DFT results

HgGaTe2 (space group R-3m), on the lattice of InGaTe2
functional: revPBE+D3
Fermi-surface average of vF: 10.48 10⁵ m/s

titanium disulfide (space group P3̄m1)
functional: LDA
Fermi-surface average of vF: 3.562 10⁵ m/s

AsSb (space group P4/mmm)
functional: PBE
remark: doubtful
Fermi-surface average of vF: 13.99 10⁵ m/s

RuCoPdNi (space group Pmmm), (001) plane strained biaxially by +3%
functional: r²SCAN
remark: doubtful
Fermi-surface average of vF: 4.759 10⁵ m/s

PdCd3 (space group Pm-3m)
functional: PBE
Fermi-surface average of vF: 11.39 10⁵ m/s
Hill-averaged shear modulus GH: 23.46 GPa
VRH Young's modulus: 64.30 GPa
elastic tensor component C11: 97.83 GPa
elastic tensor component C12: 74.91 GPa
elastic tensor component C44: 37.76 GPa

Se (space group C2/m), at 0.5 GPa
functional: PBE
Fermi-surface average of vF: 5.715 10⁵ m/s

fcc indium
functional: r²SCAN
remark: doubtful
Fermi-surface average of vF: 14.99 10⁵ m/s

cerium monosulfide (space group Fm3̄m), with the lattice vectors of LaS
functional: WC
Fermi-surface average of vF: 1.162 10⁵ m/s
largest local spin magnetic moment μ_spin: 0.708 μB
expt.: unstrained CeS (Fm-3m): ordered moment = 0.57 μB (for Ce)

CuPt (space group P4/mmm), pressurized to 6 GPa
functional: vdW-DF2
Fermi-surface average of vF: 4.325 10⁵ m/s

SnCdS2 (space group P4/mmm)
functional: LDA
remark: doubtful
Fermi-surface average of vF: 6.777 10⁵ m/s

CoNiAl₂ (space group P4/mmm), (110) plane strained biaxially by -3.6%
functional: PBE
Fermi-surface average of vF: 4.489 10⁵ m/s
largest local spin magnetic moment μ_spin: 0.000 μB
mean in-plane normal stress in the tension-positive convention: -2.271 GPa

hafnium nitride (space group P6₃/mmc)
functional: PBEsol
remark: doubtful
Fermi-surface average of vF: 4.986 10⁵ m/s

NiCu (space group I4₁/amd)
functional: PBEsol
Fermi-surface average of vF: 1.985 10⁵ m/s

TiCo₂Be (space group Fm3̄m)
functional: PBE
Fermi-surface average of vF: 3.154 10⁵ m/s

tantalum diarsenide (space group I4/mmm)
functional: r2SCAN+rVV10
remark: doubtful
Fermi-surface average of vF: 9.339 10⁵ m/s

hexagonal nickel(II) telluride, (0001) plane strained biaxially by -0.5%
functional: PW91
remark: doubtful
Fermi-surface average of vF: 4.773 10⁵ m/s